With r²SCAN, we obtain for the (013) TaFeAs surface (Pnma) a surface energy γ of 1.48 J/m². Calculations on BaCa<sub>2</sub>P<sub>2</sub> (P-3m1) with r²SCAN+rVV10 yield a volume of 30.5 A^3/atom. With r²SCAN+rVV10, we obtain for the (21-30) Al<sub>4</sub>SiC<sub>4</sub> surface (P6<sub>3</sub>mc) a surface energy γ of 2.17 J/m². Calculations on the (02-21) kagome Fe<sub>3</sub>Sn<sub>2</sub> surface (R-3m) with r²SCAN (remark: perhaps lowered by a distortion) yield a surface energy γ of 1.15 J/m². With r²SCAN+rVV10, we obtain for Rb<sub>4</sub>H<sub>4</sub>Te<sub>2</sub>O<sub>10</sub>·10H<sub>2</sub>O (P-1) a net spin moment of 0.00 μB per atom. Calculations on tetragonal dimolybdenum nitride with PBEsol yield a net spin moment of 0.00 μB per atom. With r²SCAN, we obtain for MgRh<sub>2</sub>Si (Fm-3m) a formation energy per atom of -0.80 eV per atom. Calculations on Sc<sub>6</sub>Ni<sub>2</sub>Ru (I4/mcm) with r²SCAN yield a gravimetric H<sub>2</sub> uptake in the first step of 0.83 %. Calculations on CaMoF<sub>6</sub> (R-3) with r²SCAN+U yield a D<sub>calc</sub> of 3.18 g/cm^3 and a decomposition energy ΔE<sub>d</sub> (compound minus competing phases) of -29 meV per atom. With PBEsol, we obtain for LaMnSi (P4/nmm) a shear modulus G of 21 GPa and a Young's modulus of elasticity of 57 GPa. With r²SCAN, we obtain for distrontium rhodate (I4/mmm) a volume of 13.7 A^3/atom. Calculations on Tm<sub>3</sub>Mn<sub>3</sub>Ga<sub>2</sub>Si (P-62m) with r²SCAN yield a D<sub>calc</sub> of 8.08 g/cm^3, a decomposition energy ΔE<sub>d</sub> (compound minus competing phases) of 8 meV per atom and a N(E<sub>F</sub>) of 0.44 per eV per atom. With r²SCAN, we obtain for Mg<sub>2</sub>Ni<sub>2</sub>H<sub>5</sub> (P4/mmm) a net spin moment of 0.00 μB per atom. Calculations on cubic perovskite magnesium metastannate with r²SCAN yield a D<sub>calc</sub> of 5.03 g/cm^3, a decomposition energy ΔE<sub>d</sub> (compound minus competing phases) of 670 meV per atom and a cohesive energy E<sub>c</sub> of 4.32 eV per atom. Calculations on Rh<sub>3</sub>Ga (I4/mmm) with r²SCAN yield a shear modulus G of 98 GPa and a Young's modulus of elasticity of 260 GPa. With r²SCAN, we obtain for CaTi(BO<sub>3</sub>)<sub>2</sub> (R-3) a volume of 10.4 A^3/atom. Calculations on SrZn2P2 (P-3m1) with HSE06 yield a calculated VBM–CBM gap of 1.47 eV. Experiment gives it a band gap of 1.7 eV (powder, diffuse reflectance). With r²SCAN, we obtain for ZrTi<sub>4</sub>Be<sub>5</sub> (P4/mmm) a formation energy per atom of -0.14 eV per atom. With r²SCAN, we obtain for InAlO<sub>3</sub> (P6<sub>3</sub>/mmc) (gap: G0W0, wavelength: 589, thickness: 500) a calculated Kane energy parameter of the lowest vertical band-to-band transition of 3.08 eV. With AFQMC on the volume (with the RPA's size correction), we obtain for ZnAlON (Pca2<sub>1</sub>) a volume from auxiliary-field quantum Monte Carlo of 11.13 A^3/atom, an auxiliary-field quantum Monte Carlo correction to the volume of 1.1 % and a B<sub>AFQMC</sub> of 185.9 GPa. Calculations on ScSbS<sub>3</sub> (P2<sub>1</sub>/m) with HSE06 yield a calculated smallest direct gap of 1.71 eV. With r²SCAN, we obtain for Rb<sub>2</sub>Ca(TeO<sub>3</sub>)<sub>2</sub> (R-3m) a shear modulus G of 16 GPa and a Young's modulus of elasticity of 42 GPa. With r²SCAN, we obtain for Pt<sub>4</sub>Si (P4/nmm) an incompressibility of 242 GPa. Calculations on Zr<sub>3</sub>TaC<sub>4</sub> (Pm-3m) with r²SCAN yield a D<sub>calc</sub> of 8.35 g/cm^3, a decomposition energy ΔE<sub>d</sub> (compound minus competing phases) of 26 meV per atom, a cohesive energy E<sub>c</sub> of 7.87 eV per atom and a N(E<sub>F</sub>) of 0.20 per eV per atom. With r²SCAN, Reuss's bound at 300 K, we obtain for TiVGaC (P6<sub>3</sub>mc) a r2SCAN Reuss-averaged bulk modulus at 300 K of 162.2 GPa. With r²SCAN, we obtain for Al<sub>2</sub>IrO<sub>6</sub> (P4<sub>2</sub>/mnm) a formation energy per atom of -2.13 eV per atom. Calculations on Rb<sub>3</sub>AuGe<sub>4</sub> (Pmmn) with r²SCAN yield a calculated VBM–CBM gap of 1.08 eV. Calculations on NaPtPb<sub>2</sub> (Cmcm) with revTPSS yield a D<sub>calc</sub> of 10.63 g/cm^3 and a N(E<sub>F</sub>) of 0.36 per eV per atom. Calculations on TlSc<sub>4</sub>S<sub>3</sub> (P6<sub>3</sub>/mmc) with derived from r²SCAN and from the RPA on formation and cohesion (on r²SCAN's orbitals) yield a RPA correction to the DFT formation energy of 0.073 eV per atom. With derived from r²SCAN and from the RPA on formation and cohesion (on r²SCAN's orbitals), we obtain for Sr6BiAl(BO3)6 (R-3) a RPA correction to the DFT formation energy of -0.04 eV per atom. Calculations on molybdenum sulfoselenide (P-3m1) with HSE06 yield a calculated smallest direct gap of 1.99 eV. With r²SCAN+rVV10, we obtain for LiCaN (Pnma) a formation energy per atom of -0.81 eV per atom. Experimentally, LiCaN (Pnma) has a formation enthalpy of -217 kJ/mol (powder, high-temperature oxide melt drop solution calorimetry).